Calculated properties

According to SG4, MgSn2Sb2 [Cmc21, No. 36] (remark: doubtful) has a density of states within about 0.2 eV of the Fermi level of 0.208 states/eV per atom.
At the MACE-MPA-0 (machine-learned potential) level, Zr2AgAl [I4/mmm, No. 139] shows a bulk modulus of 109 GPa.
At the rMS-RPBEl level, ST12 Ge (100) (14.8 Å layer with hydrogen surface passivation) (remark: doubtful: it includes the strain energy of another functional's geometry) shows a surface energy relative to the bulk and H2 molecules of 0.430 J/m².
At the r2SCAN+SOC level, a neutral missing yttrium atom (v(Y)) (next to 4 Al and 3 Au) in Y4Au3Al [Pmm2, No. 25] (32-atom supercell, referenced to the pure elements) (remark: doubtful: it includes the strain energy of another functional's geometry) shows a defect formation energy of 2.62 eV.
According to r2SCAN+SOC, Sc3AsS2 (10-10) [P-3m1, No. 164] (12.9 Å thick film) has a density of states within about 0.2 eV of the Fermi level of 0.446 states/eV per atom.
At the PET-OMAD-S (machine-learned potential) level, a tin substitutional on zinc (Sn(Zn)) in LaAgZn2 [Fm-3m, No. 225] (1-in-16 replacement) shows a substitution energy of -0.87 eV.
According to hybrid DFT (HSE06), NbCoP (100) [Pnma, No. 62] (12.1 Å thick film) has a work function of 4.72 eV.
At the hybrid DFT (HSE06) level, a tin substitutional on silicon (Sn(Si)) (site 4 of 4) in ordered Si3.5Ge2.5C [C2, No. 5] (1-in-21 replacement) shows a substitution energy of 0.62 eV.
At the LDA+U level, the (001) surface of ErTiGe [P4/nmm] (7.6 Å film) shows a net moment of 0.75 μB per atom.
At the DFT (r2SCAN) level, a neutral aluminum-on-niobium antisite (Al(Nb)) in Nb2NiAl3 [P63/mmc, No. 194] (simulation box of 36 atoms) shows a mean outward shift of the defect site's first shell of neighbours of 0.017 Å and a largest shift of a host atom of 0.055 Å.
At the HSE06+D3(BJ) level, Hf2NbSe3Te3 [P1] shows a computed band gap of 0.00 eV.
According to hybrid DFT (HSE06), MgC2 [P42/mnm, No. 136] has a lattice constant a of 3.926 Å and a lattice constant c of 4.944 Å. In the lab, MgC2 (P42/mnm) shows a = 3.934, c = 5.021 Å (powder, diffraction).
According to rVV10, Nb substituting for Hf in HfS3 [P21/m] (1 in 12) (remark: doubtful) has a substitution energy of 1.80 eV.
At the WC level, a tantalum substitutional on titanium (Ta(Ti)) (14-fold site) in TiW [I4/mmm, No. 139] (1-in-16 replacement) (remark: doubtful: it includes the strain energy of another functional's geometry) shows a substitution energy of -0.01 eV.
According to DFT (PBEsol), Mg4ScSe5 (001) [I4/mmm, No. 139] (13.7 Å thick film) has a surface energy of 0.41 J/m².
According to DFT (r2SCAN), a phosphorus substitutional on tin (P(Sn)) in Sr2SnO4 [P42/ncm, No. 138] (1-in-4 replacement) has a lattice constant a of 5.661 Å, a lattice constant c of 12.53 Å, a mean distance from the doped site to its 6 nearest neighbours of 1.771 Å and a change in volume per atom of -3.609 %.
According to hybrid DFT (HSE06), CuAgZn4Al2Se8 [Cm, No. 8] has a mean distance from Ag to its 4 nearest neighbours of 2.585 Å and a mean distance from Cu to its 4 nearest neighbours of 2.443 Å.
According to DFT (PBEsol), Ru9Ir [P-6m2, No. 187] (remark: doubtful: the average over energy may be far from the value at the Fermi level itself, and can even change the other way) has a density of states within about 0.4 eV of the Fermi level of 0.810 states/eV per atom.
At the HISS+SOC level, KPdH (100) [Cmcm, No. 63] (13.6 Å thick film) shows an ionization potential of 3.99 eV.
At the DFT (r2SCAN) level, TaNbVN3 [P3m1, No. 156] shows a reflectance at 589 nm of 45.96 %, a refractive index at 589 nm of 4.419 and a refractive index at 193 nm of 2.484.
According to hybrid DFT (HSE06), Ti3MoCo2SiGe2 [Pm, No. 6] (remark: doubtful: it includes the strain energy of another functional's geometry) has an energy of mixing from Ti3MoCo2Si3 and Ti3MoCo2Ge3 in the Amm2 structure of 12.16 meV/atom.
According to hybrid DFT (HSE06), W substituting for Mg in bridgmanite (MgSiO3) [Pnma] (1 in 8) (remark: doubtful: the cells may differ in a second way, such as a distortion that only some of them made, so their differences needn't come from the stated change) has a mean distance from the doped site to its 8 nearest neighbours of 2.252 Å.
At the vdW-DF3-opt1 level, CrRu3 (100) [Pmmn, No. 59] (8.4 Å thick film) shows a density of states within about 0.2 eV of the Fermi level of 1.122 states/eV per atom.
At the N12-SX level, a neutral missing sulfur atom (v(S)) (site 9 of 9) in a sheet of HfSn4S9Se (simulation box of 30 atoms) (remark: doubtful) shows an electron affinity of 4.88 eV.